1. AgAl (space group Pmmn), +1.2% biaxial strain in the (010) plane: DFT (PBE) (remark: without LO-TO splitting) top zone-centre optical mode 271 cm-1
2. 3R-molybdenum diselenide, biaxial ε$_{∥}$ = +0.75%, (0001) plane: r²SCAN0 calculated E$_{g}$ 1.9 eV; vs measured: MoSe2 (3-layer polytype, R3m): optical gap 1.4 eV (nanostructure, 2 layers, 4 K, photoluminescence)
3. Ca$_{2}$Cr$_{15}$Ga$_{2}$ (space group R$\bar{3}$m): DFT (PBE) largest atomic spin magnetic moment 0.000 Bohr magnetons
4. Al$_{2}$As$_{3}$Ga (space group P3m1): DFT-LDA hole conductivity effective mass (directional harmonic mean) 0.195 m₀
5. cubic Sn$_{3}$Y: DFT (PBE) volume 26 A^3/atom
6. hcp Y (space group P63/mmc), +1.5% uniaxial strain along [11-20]: BLYP volume 34 A^3/atom; vs measured: unstrained Y (P63/mmc): volume 33.18 Å³/atom (diffraction)
7. ScH2F (space group P4/mmm): PET-MAD-S 1.6 (machine-learned potential) volume 15 A^3/atom
8. CsO$_{6}$Te$_{2}$ (space group R$\bar{3}$m): MACE-MPA-0 (machine-learned potential) (remark: doubtful) Voigt–Reuss–Hill shear modulus 46.08 GPa, Hill Young's modulus E$_{H}$ 121.0 GPa, elastic stiffness c11 168.0 GPa, elastic stiffness c12 76.87 GPa, elastic stiffness c13 78.05 GPa, elastic stiffness c33 166.6 GPa
9. β-LiAl (space group Fd-3m), at 8 GPa: DFT (PBE) volume 14 A^3/atom
10. C$_{5}$Ti$_{8}$ (space group R$\bar{3}$m), biaxial ε$_{∥}$ = -1.2%, (0001) plane: RPBE density of states within about 0.4 eV of the Fermi energy 0.506 states/eV per atom
11. O$_{6}$ReW (space group P4/mmm), pressure: 9 GPa: DFT (PBEsol) lattice constant a 5.287 Å, c-axis lattice parameter 3.737 Å, density ρ 7.409 g/cc, average nearest-neighbor distance ⟨d$_{NN}$⟩ 1.856 Å, shortest O nearest-neighbour distance 1.849 Å, maximum distance from O to its first-shell neighbors 1.890 Å
12. sinoite (disilicon dinitride oxide), under uniaxial strain of +3% in the [010] direction: DFT (PBE) strain energy E$_{s}$ 7.381 meV atom⁻¹, axial stress under uniaxial loading (tensile positive) 6.731 GPa